Computed values

crystal & symmetry & case & method & remark & result & experimental value \\
\hline
BCoFe & Ima2, #46 & - & DFT-PBE & - & near-Fermi-level density of states (DOS, window half-width ≈ 0.2 eV) 0.709 states/eV per atom; spin polarization near E$_F$ -22.27 %; highest spin magnetic moment among all atomic sites 1.957 μ_B & - \\
S$_4$TiTl$_2$Zn & C2/m, #12 & under +4.5% shear between [100] and [010] & DFT-PBE & - & average nearest-neighbor distance ⟨d$_{NN}$⟩ 2.572 Å; shortest Zn–X distance (X in the first shell) 2.422 Å; longest Zn–X distance (X = first-shell neighbor) 2.474 Å & - \\
L11 CoPt & - & - & DFT-PBE & - & crystal density 15.49 g/cc; average nearest-neighbor distance ⟨d$_{NN}$⟩ 2.657 Å; lattice parameter a 2.704 Å; lattice parameter c 12.90 Å; ⟨d$_{NN}$⟩ (Co site, 12-fold coordination) 2.681 Å & CoPt (P4/mmm): density = 15.5 g/cm³ (permanent magnet grade) \\
Sc5In2N7 & C2/m & -1.6% biaxial strain in the (010) plane & SevenNet-0 (machine-learned potential) & - & strain energy E$_s$ 6.654 meV/atom; average of the two in-plane principal stresses (tension taken as positive) -5.730 GPa & - \\
Al5P4As & Cm & - & PET-OMAD-S (machine-learned potential) & - & θ$_D$ from elastic constants 474.8 K & - \\
FeMn$_2$Ni & P4/mmm, #123 & - & PET-OMat-S (machine-learned potential) & not the ground state & C$_{44}$ 172.4 GPa; Poisson's ratio (Voigt–Reuss–Hill average) 0.010; polycrystalline longitudinal sound velocity 5.240 km s⁻¹; transverse elastic wave velocity in the polycrystal 3.687 km s⁻¹; θ$_D$ from elastic constants 538.0 K & - \\
CdCuSn2O6 & R3 & - & r2SCAN+rVV10 & - & calculated VBM–CBM gap 0.00 eV & - \\
CGeSi$_2$ & P$\bar{4}$m2, #115 & - & PET-OMAD-S (machine-learned potential) & - & cell volume per atom 15.0 A^3/atom & - \\
Ba$_2$OTe & R$\bar{3}$m, #166 & - & DFT-PBE & - & E$_{form}$ -1.98 eV atom⁻¹ & - \\
LaYO3 & P21/m & - & DFT-PBE & - & electron effective mass m* 1.18 mₑ & - \\
GeNi$_6$Si & P4/mmm, #123 & -2% equibiaxial strain in (001) & DFT-PBEsol & - & cell volume per atom 10.5 A^3/atom & - \\
Cr3Ru3P2 & Pm & -1% biaxial strain in the (010) plane & PET-MAD-S 1.6 (machine-learned potential) & - & cell volume per atom 12.5 A^3/atom & - \\
CoLi$_2$O$_4$Rh & C2/m, #12 & -0.5% equibiaxial strain in (100) & DFT-PBE & - & longest Li–X distance (X = first-shell neighbor) 2.270 Å; strain along the (100) plane normal 0.349 % & - \\
half-Heusler TiCoSb & F-43m & -3% biaxial strain in the (111) plane & DFT-PBEsol & - & lattice parameter a 5.757 Å; crystal density 7.973 g/cc; average nearest-neighbor distance ⟨d$_{NN}$⟩ 2.461 Å; shortest Ti–X distance (X in the first shell) 2.450 Å; longest Ti–X distance (X = first-shell neighbor) 2.618 Å; strain along the (111) plane normal 2.791 % & unstrained TiCoSb (C1b half-Heusler, F-43m): a = 5.883 Å (X-ray powder diffraction) \\
Fe (elemental iron) & I4/mmm, #139 & -0.5% equibiaxial strain in (001) & DFT-PBE & - & lattice parameter a 2.418 Å; lattice parameter c 3.716 Å; crystal density 8.534 g/cc; average nearest-neighbor distance ⟨d$_{NN}$⟩ 2.418 Å; shortest Fe–X distance (X in the first shell) 2.418 Å; longest Fe–X distance (X = first-shell neighbor) 2.525 Å & unstrained Fe (bcc, Im-3m): density = 7.8 g/cm³ \\
AsBrCa$_2$ & P$\bar{6}$m2, #187 & - & DFT-PBEsol & - & E$_{form}$ -1.42 eV atom⁻¹ & - \\
O$_6$SnSr$_2$Ti & P4/mmm, #123 & pressure: 5 GPa & DFT-PBEsol & - & calculated E$_g$ (direct) 3.135 eV & - \\
YAlN2 & P3m1 & - & DFT-PBE & doubtful: it includes the strain energy of another functional's geometry & E$_{form}$ -1.20 eV atom⁻¹ & - \\
beta-Y2Si2O7 & C2/m & +1.5% uniaxial strain along [010], other dimensions held & DFT-PBE & - & average nearest-neighbor distance ⟨d$_{NN}$⟩ 1.763 Å; shortest Y–X distance (X in the first shell) 2.278 Å; longest Y–X distance (X = first-shell neighbor) 2.336 Å & - \\
Cu$_2$GaInO$_4$ & P$\bar{3}$m1, #164 & - & DFT-PBE & - & lowest ω$_{opt}$(Γ) (< 0 if imaginary) 42.94 1/cm & - \\
Bi$_2$PdPtSc$_2$ & R3m, #160 & - & DFT-PBEsol & - & cell volume per atom 22.2 A^3/atom & - \\
Y3Sc2AlN6 & Cm & - & PET-MAD-S 1.6 (machine-learned potential) & without LO-TO splitting & highest phonon wavenumber at q = 0 (without LO–TO splitting) 650 1/cm & - \\
GeSb$_2$SnTe$_5$ & Cm, #8 & biaxially strained by +2% in the (010) plane, cell otherwise fixed & DFT-PBEsol & - & average nearest-neighbor distance ⟨d$_{NN}$⟩ 2.896 Å; shortest Te–X distance (X in the first shell) 2.817 Å; longest Te–X distance (X = first-shell neighbor) 3.396 Å & - \\
scacchite (manganous chloride) & - & - & LDA+U & not the ground state & electron effective mass m* 1.13 mₑ & - \\
high-temperature clinoenstatite (magnesium metasilicate) & C2/c, #15 & +1.5% equibiaxial strain in (001) & PW91 & - & calculated VBM–CBM gap 4.55 eV & unstrained MgSiO3 (enstatite, Pbca): band gap = 8.8 eV (300 K, normal-incidence specular reflectance) \\
Bi$_5$Ga & P$\bar{6}$2m, #189 & - & DFT-r2SCAN & doubtful & near-Fermi-level density of states (DOS, window half-width ≈ 0.2 eV) 0.539 states/eV per atom & - \\
AlGaO$_3$ & R3m, #160 & -3% axial strain in the [1$\bar{1}$00] direction & PBE+D3(BJ) & - & cell volume per atom 10.4 A^3/atom & - \\
Co$_2$InNi & I4/mmm, #139 & - & TPSS & doubtful: it includes the strain energy of another functional's geometry & E$_{form}$ 0.14 eV atom⁻¹ & - \\
Al$_2$GaN$_6$Sc$_3$ & Amm2, #38 & - & DFT-r2SCAN & - & hole conductivity effective mass (directional harmonic mean) 0.419 mₑ & - \\
Ag2Hf2O5 & P4/mmm & - & revTPSS & doubtful & near-Fermi-level density of states (DOS, window half-width ≈ 0.2 eV) 0.059 states/eV per atom & - \\
AgCd2FeTe4 & Cm & - & SevenNet-l3i5 (machine-learned potential) & - & lowest ω$_{opt}$(Γ) (< 0 if imaginary) 17.91 1/cm & - \\
FeHSe$_2$ & Pnnm, #58 & biaxially strained by +2.4% in the (001) plane, cell otherwise fixed & PW91 & - & highest spin magnetic moment among all atomic sites 1.085 μ_B & - \\